Calculated properties

MoW2VB6 [Amm2, orthorhombic]
functional: r2SCAN
modulus of elasticity in shear: 202 GPa
tensile modulus: 503 GPa

NbBO4 [I41/a, tetragonal]
functional: r2SCAN
modulus of elasticity in shear: 138.2 GPa
tensile modulus: 359 GPa

normal spinel Al2MgO4
functional: r2SCAN
modulus of elasticity in shear: 107 GPa
tensile modulus: 272 GPa
experiment: shear modulus 108.3 GPa (spinel, single crystal, 298 K, natural crystal, isotropic Hashin-Shtrikman average of single-crystal constants, rectangular parallelepiped resonance), Young's modulus 275 GPa (spinel)

Ag2SrSi2 [I4/mmm, tetragonal]
functional: r2SCAN
modulus of elasticity in shear: 47 GPa
tensile modulus: 116 GPa

α-Bi2Mg3
functional: PBE
modulus of elasticity in shear: 14 GPa
tensile modulus: 38 GPa
experiment: shear modulus 13.4 GPa (resonant ultrasound spectroscopy), Young's modulus 36 GPa (by resonant ultrasound spectroscopy)

α-CrHgO4
functional: r2SCAN+rVV10
modulus of elasticity in shear: 17 GPa
tensile modulus: 43 GPa

perovskite CaRbH3
functional: r2SCAN
modulus of elasticity in shear: 20.7 GPa
tensile modulus: 49 GPa

SrNi2AsP [P4/nmm]
functional: r2SCAN
modulus of elasticity in shear: 37 GPa
tensile modulus: 96 GPa